First-principles data

compound; space group; system; functional; remark; result; experimental value
ordered Hf0.5Zr0.5Ni2; F-43m; neutral Zr vacancy (V_{Zr}), 24 atoms per supercell, pure elements as reference; PET-OMat-S (machine-learned potential); -; formation energy 0.83 eV; -
SrCaZnN2; I4mm; -; DFT (PBEsol); -; bulk modulus 78 GPa; -
TaMn; Pm-3m; (110) surface, 12.8 Å film; DFT-LDA; -; vacuum work function 4.90 eV; -
Sr3Ca4Zn; P4/mmm; (110)-oriented surface, slab thickness = 5.5 Å; r2SCAN meta-GGA; -; vacuum work function 2.62 eV; -
WPd4; I4/m; (001)-oriented surface, slab thickness = 9.6 Å; r2SCAN meta-GGA; -; specific surface energy 2.28 J/m²; -
Pd3AuZn4; P4/mmm; (110)-oriented surface, slab thickness = 4.1 Å; r2SCAN meta-GGA; -; "avg. NN distance rNN 2.615 Å; extent of the slab's atomic coordinates along the surface normal 2.358 Å; minimum interatomic distance 2.601 Å"; -
Ti3Se; Cmcm; (010)-oriented surface, slab thickness = 9.4 Å; r2SCAN+D3(BJ)-ATM; -; vacuum work function 3.89 eV; -
TaSi2; P3_212; Sr at the Ta position (Sr_{Ta}), 1 in every 9 substituted; HSE06 hybrid DFT; -; density of states N(E) averaged over approximately EF ± 0.4 eV 0.220 states/eV per atom; -
Ca3In4O9; R32; -; DFT (PBEsol); -; formation energy -2.11 eV per atom; -
Sc3Ga2Al3P8; Cmm2; neutral Sc vacancy (V_{Sc}) (site 2 of 2), 32 atoms per supercell; r2SCAN meta-GGA; doubtful: the cell, or its vacuum, may be too small for this result; "average nearest-neighbor outward relaxation at the defect site 0.311 Å; largest displacement of a host atom 0.740 Å"; -
RbCO2; Pbam; (010)-oriented surface, slab thickness = 11.3 Å; HSE06 hybrid DFT; doubtful: it includes the strain energy of another functional's geometry; specific surface energy 1.65 J/m²; -
MgZrPtPd; F-43m; neutral Pd-on-Pt antisite, 32-atom cell, from the pure elements; OFR2; doubtful: it includes the strain energy of another functional's geometry; formation energy 0.69 eV; -
Mg3Zn2Sn; P4/mmm; (110)-oriented surface, slab thickness = 9.4 Å; HSE06 hybrid DFT; -; vacuum work function 3.75 eV; -
InGaZnO4; R3m; Cr at the In position (Cr_{In}), 1 in every 4 substituted; HSE06 hybrid DFT; -; "calculated maximum bandgap in the neighbourhood of the Fermi energy 3.108 eV; calculated HOMO-LUMO gap 3.108 eV; net spin magnetic moment per cell 3 μB; largest local magnetic moment (spin contribution) 2.693 μB"; undoped InGaZnO4 (R-3m): band gap 3.27 eV (powder, optical gap)
TaSiC2; R3m; neutral Ta-on-Si antisite (Ta_{Si}), 28 atoms per supercell, pure elements as reference; LAK; doubtful: it includes the strain energy of another functional's geometry; formation energy -0.47 eV; -
wurtzite MgSe; P63mc; neutral Mg vacancy, 36-atom cell; TPSS; -; "net spin magnetic moment per cell 2 μB; largest local magnetic moment (spin contribution) 0.247 μB"; -
ScAgZnAl; F-43m; (110)-oriented surface, slab thickness = 9.1 Å; DFT-LDA; doubtful: it includes the strain energy of another functional's geometry; specific surface energy 1.45 J/m²; -
In2GaAs2Sb; P1; Zn at the Ga position (Zn_{Ga}) (next to 3 As and 1 Sb), 1 in every 6 substituted; vdW-DF2; -; ΔE_sub 0.21 eV; -
Zr3CoAl3Sn2; P31m; neutral Co-on-Sn antisite (Co_{Sn}), 27 atoms per supercell, pure elements as reference; DFT (PBEsol); -; formation energy 0.07 eV; -
WSi4C5; R3m; P at the Si position (P_{Si}) (site 4 of 4), 1 in every 16 substituted; DFT (PBEsol); doubtful: the cells may differ in a second way, such as a distortion that only some of them made, so their differences needn't come from the stated change; ΔE_sub 0.44 eV; -
Cs3H2F; Immm; -; HISS+SOC; -; calculated band gap Eg 4.18 eV; -
Pt2Ni4Al5Ga; I4mm; close pair; HISS; -; density of states N(E) averaged over approximately EF ± 0.4 eV 0.283 states/eV per atom; -
ordered PtS1.5Te0.25Se0.25; Cm; -; DFT-LDA; doubtful: it includes the strain energy of another functional's geometry; mixing enthalpy with respect to Pm Pt2S3Se and Pm Pt2S3Te 2.354 meV per atom; -
P4N6O; Pnnm; (010)-oriented surface, slab thickness = 10.3 Å; HSE06 hybrid DFT; -; electron affinity 3.69 eV; -